First-principles data

L21 Ni2MnGa was studied in PET-OMat-S (machine-learned potential), where its mean atomic volume equals 12.1 Å3/atom.

Mg3CdN2I2 [Cmm2] was studied in PBE+D3, where its heat of formation equals -0.69 eV atom⁻¹.

Within GFN1-xTB (tight binding), WMo3S6Se2 [Cm] (remark: doubtful: it relaxed to a cell whose proportions differ from the given one's by over 8%) is found to have a bulk modulus K of 53 GPa.

Mn6ZnGeC2 [P4/mmm] was studied in SevenNet-l3i5 (machine-learned potential), where its C44 equals 55.97 GPa.

HfZr2TaSe8 [P2/m] (under uniaxial strain of -1.2% in the [001] direction) was studied in PBE+D3(BJ), where its N(E) within ~0.4 eV of EF equals 0.285 states/eV per atom, its strain-induced change in total energy equals 0.627 meV atom⁻¹ and its σ (uniaxial, tension positive) equals -0.698 GPa.

GaAlN2 [P3m1] was studied in HSEsol, where its calculated direct band gap equals 4.068 eV.

Within DFT-PBE, GeAl2 [P-3m1] (remark: without LO-TO splitting) is found to have a highest Γ-point phonon frequency of 279 cm^-1.

A nanosheet of TiSnSSe3 (uniaxially strained by +2% along a shortest lattice vector) was studied in DFT-PBEsol, where its N(E) within ~0.2 eV of EF equals 0.231 states/eV per atom, its strain-induced change in total energy equals 2.505 meV atom⁻¹ and its uniaxial stress as force per unit width (positive for tension) equals 1.068 N/m.

Within PBE+D3(BJ), BiSbSe2Te [C2/m] (under uniaxial strain of -2% in the [001] direction) is found to have a strain-induced change in total energy of 2.055 meV atom⁻¹ and a σ (uniaxial, tension positive) of -1.120 GPa.

zirconium ditelluride [P-3m1] (pressure: 6 GPa) was studied in DFT (LDA), where its mean atomic volume equals 24.8 Å3/atom.

Within GFN1-xTB (tight binding), Ge5Si3 [P3m1] (under uniaxial strain of -1% in the [11-20] direction) is found to have a calculated direct band gap of 0.734 eV.

Within LDA+U, Ruddlesden–Popper potassium tetrafluoronickelate(II) is found to have a net spin moment of 0.00 μB per atom.

Within DFT (r2SCAN), Ag2CuSn [P2_1/m] (biaxial ε∥ = -0.75%, (010) plane) is found to have a cell parameter a of 4.873 Å, a b-axis length of 4.603 Å, a cell length c of 6.138 Å, a density of 9.599 g/cm³, an average nearest-neighbour interatomic distance of 2.748 Å and a shortest center-to-vertex distance in the Sn coordination polyhedron of 2.691 Å.

HfMo2N3 [C2/m] (C2/m order with 50% unlike pairs) was studied in WC, where its N(E) within ~0.4 eV of EF equals 0.314 states/eV per atom.

Within DFT-PBEsol, Ba10N5ClBr4 [R-3m] (under uniaxial strain of +1.5% in the [11-20] direction) is found to have a strain-induced change in total energy of 0.856 meV atom⁻¹ and a σ (uniaxial, tension positive) of 0.658 GPa.

A nanosheet of ScSbS3 was studied in DFT-PBEsol (remark: doubtful), where its electron affinity χ equals 4.14 eV.

In4Se3S [P-6m2] was studied in PBE+D3(BJ), where its mh* (harmonic average over directions) equals 0.131 m₀ and its E − E(P3m1 order, 17% unlike pairs) equals 0.048 meV atom⁻¹.

CdHgSe2 [P-4m2] was studied in DFT-PBE, where its cell parameter a equals 4.415 Å, its cell length c equals 6.223 Å, its density equals 6.446 g/cm³ and its average nearest-neighbour interatomic distance equals 2.695 Å.

ScBi2FeO6 [R3] (biaxial ε∥ = +1%, (0001) plane) was studied in CHGNet 0.3.0 (machine-learned potential), where its strain-induced change in total energy equals 1.688 meV atom⁻¹ and its average in-plane stress (tensile positive) equals 1.994 GPa.

silver aluminum telluride [R-3m] was studied in DFT-PBE (remark: without LO-TO splitting), where its highest Γ-point phonon frequency equals 261 cm^-1.

BaSnO2Te [P4/mmm] was studied in DFT-PBEsol, where its heat of formation equals -1.13 eV atom⁻¹.

Within DFT-PBEsol, RuNiAl2 [P4/mmm] (biaxial ε∥ = +1%, (001) plane) is found to have a strain perpendicular to the (001) plane of -0.726 %.

Within DFT (LDA), CuSn3O4 [P4mm] is found to have a mean atomic volume of 15.5 Å3/atom.

When SrSb2O6 (P-31m) is measured, the band gap is 5.0 eV (powder, optical). rosiaite-type strontium metaantimonate was studied in DFT-PBE, where its calculated electronic band gap equals 3.14 eV.

Within PET-OMat-S (machine-learned potential), SnSi5C6 [P3m1] (remark: without LO-TO splitting) is found to have a highest Γ-point phonon frequency of 913 cm^-1.

Within DFT-PBEsol, Sn2GeC5 [P3m1] is found to have a density of 6.118 g/cm³, an average nearest-neighbour interatomic distance of 1.828 Å, a cell parameter a of 3.255 Å, a cell length c of 21.90 Å and an average C-site bond length (4 nearest neighbors) of 1.952 Å.

Within PET-OMat-S (machine-learned potential), aluminum tantalate [Cmc2_1] (biaxial ε∥ = -1.5%, (001) plane) is found to have a strain-induced change in total energy of 4.960 meV atom⁻¹ and an average in-plane stress (tensile positive) of -4.375 GPa.

Within MACE-MPA-0 (machine-learned potential), Au2ZnSnTe4 [I-42m] (strained +1.12% in shear between [110] and [001]) is found to have a strain-induced change in total energy of 0.167 meV atom⁻¹ and a shear stress τ of 0.146 GPa.

Within PET-OMAD-S (machine-learned potential), lutetium nickel borocarbide [I4/mmm] (biaxial ε∥ = +2.4%, (110) plane) is found to have a strain-induced change in total energy of 14.52 meV atom⁻¹ and an average in-plane stress (tensile positive) of 9.251 GPa.

Within DFT-PBEsol, LiO4I [I4_1/a] is found to have an average electron effective mass of 0.44 m₀.

Within DFT (r2SCAN), thortveitite-type Ca2As2O7 [C2/m] is found to have an average electron effective mass of 0.53 m₀.

Within DFT-PBE, Cd3F2Br2Cl2 [Fmmm] is found to have a mean atomic volume of 29.9 Å3/atom.